- ordered In0.4Al0.6P [No. 119], at 1 GPa: SCAN calculated min. direct gap 1.720 eV
- GeSSe [No. 156], on the lattice of HfSSe: HSE06+D3(BJ) calculated min. direct gap 1.139 eV
- ordered Cd0.25Mg0.75S0.5Te0.5 [No. 6], -0.75% biaxial strain in the (001) plane: HSE06 calculated min. direct gap 1.839 eV
- cesium gold iodide Cs3AuI2 [No. 139], on the lattice of Rb3AuI2: HISS+SOC calculated min. direct gap 3.208 eV
- cadmium mercury zinc selenide CdHgZnSe3 [No. 25]: PBEsol0 calculated min. direct gap 1.480 eV
- SrPbCdO2ICl [No. 8], on the lattice of CaPbCdO2ICl: RS-DDH calculated min. direct gap 4.532 eV
- KHO [Cmc21]: SOGGA11-X calculated min. direct gap 7.453 eV
- AsH [No. 8]: HSEsol calculated min. direct gap 0.911 eV
- HfPt2S5Se [P3m1]: HISS calculated min. direct gap 2.208 eV
- GaAl2P2Sb [No. 119], +3% biaxial strain in the (001) plane: HLE17 calculated min. direct gap 1.556 eV
- Cs2TlVSe4 [I-42m], at 0.5 GPa: evGW0@PBEsol calculated min. direct gap 3.558 eV
- Cd2Hg4STe5 [P3m1]: PBE0 calculated min. direct gap 0.485 eV
- Li7O2Cl3 [I4/mmm]: HSE06 calculated min. direct gap 6.866 eV
- LaTe2 [C2/m], -0.75% uniaxial strain along [100]: RS-DDH calculated min. direct gap 1.314 eV
- SrHfPdAs2 [I-4m2]: HISS calculated min. direct gap 0.782 eV
- MgSnO3 [C2/m]: GW (G0W0@r2SCAN) calculated min. direct gap 4.563 eV
- ordered Cd0.5Zn0.5S0.5Se0.5 [No. 156]: vdW-DF-cx calculated min. direct gap 0.744 eV; vs experimental value: Cd0.5Zn0.5S0.5Se0.5 (wurtzite, P63mc): band gap 2.43 eV (film, 300 K, optical transmission)
- Ga7P2As3Sb2 [No. 160]: HSE06 calculated min. direct gap 0.323 eV
- aluminum indium tungsten oxide AlInWO6 [No. 149], -1% biaxial strain in the (10-10) plane: PBE0 calculated min. direct gap 4.744 eV
- potassium gallium yttrium oxide K2GaYO4 [No. 10], on the lattice of K2GaInO4: HISS+SOC calculated min. direct gap 5.734 eV
- potassium lutetium niobium oxide K3LuNb2O8 [No. 164]: DD-r2SCANH calculated min. direct gap 7.846 eV
- Cs2SnCl4Br2 [No. 12]: PBEsol calculated min. direct gap 2.045 eV
- rhodium niobium oxide RhNbO4 [No. 109]: HSE06 calculated min. direct gap 2.530 eV
- ordered In0.8Al0.2P0.2As0.8 [No. 44], +3% uniaxial strain along [100]: HSEsol calculated min. direct gap 0.882 eV, energy difference ΔE with respect to the unstrained lattice 6.472 meV/atom, σ (uniaxial, tension positive) 2.633 GPa
- Ba2InPO6 [No. 225]: HISS+SOC calculated min. direct gap 3.567 eV
- CdSnPAs [No. 24]: HSE06 calculated min. direct gap 0.697 eV
- sodium calcium aluminum hydride NaCaAlH6 [No. 216]: DD-r2SCANH calculated min. direct gap 4.365 eV
- yttrium molybdenum oxide Y6MoO12 [No. 148], +1.5% uniaxial strain along [11-20]: HSE06 calculated min. direct gap 3.713 eV
- ordered BeSe0.5Te0.5 [No. 122], +0.75% biaxial strain in the (100) plane: B3PW91 calculated min. direct gap 3.466 eV
- rock-salt BaO [No. 225], at 2 GPa: HSE06 calculated min. direct gap 3.192 eV; vs experimental value: BaO (NaCl type, Fm-3m) at ambient pressure: smallest direct gap 3.98 eV (single crystal, 2 K, direct gap at X point)
- Cs2CdCl2Br2 [No. 139]: HSE06 calculated min. direct gap 4.254 eV
- ScInAl2N4 [R-3m], at 5 GPa: HSE06 calculated min. direct gap 3.626 eV